Computed values

We ran revPBE on ScGaO3 (Pm-3m) and found that its bulk modulus is 99 GPa. We ran PET-OMat-S (machine-learned potential) on Ta₃NbC₄ (Cmmm, #65) and found that its bulk modulus is 309 GPa. We ran DFT-r2SCAN on In₅GaN₆ (Pmm2, #25) and found that its bulk modulus is 145 GPa. When Pb₂CGe (R3m, #160) is calculated with PET-OMAD-S (machine-learned potential), the bulk modulus is 51 GPa. We ran SevenNet-l3i5 (machine-learned potential) on Fe3Co10Pd (P3m1) and found that its bulk modulus is 149 GPa. We ran PET-OMat-S (machine-learned potential) on Y3Ti3Al2C2 (P4mm) and found that its bulk modulus is 95 GPa. When Zn₂SeTe (P3m1, #156) is calculated with Stillinger-Weber (force field), the bulk modulus is 75 GPa. We ran PET-OMat-S (machine-learned potential) on PdNi₂ (I4/mmm, #139) and found that its bulk modulus is 187 GPa. When SiGe (P-6m2) is calculated with DFT (LDA), the bulk modulus is 86 GPa. When LiAg₇ (Fm3̄m, #225) is calculated with DFT (LDA), the bulk modulus is 120 GPa. When Fe3Co2Mn (P-3m1) is calculated with MACE-MPA-0 (machine-learned potential), the bulk modulus is 167 GPa. We ran PET-OMAD-S (machine-learned potential) on PtInAl (F4̄3m, #216) and found that its bulk modulus is 113 GPa. When TiMo₂N₃ (P6̄m2, #187) is calculated with MACE-MPA-0 (machine-learned potential), the bulk modulus is 364 GPa. Experiment gives YAg (Pm-3m) a bulk modulus of 70.1 GPa (single crystal, from measured single-crystal elastic constants). We ran optB88-vdW on B2 YAg and found that its bulk modulus is 71 GPa. When ScYAl2N4 (P-42m) is calculated with DFT-PBEsol, the bulk modulus is 157 GPa. When Hg₄S₃Te (P3m1, #156) is calculated with DFT-PBEsol, the bulk modulus is 53 GPa.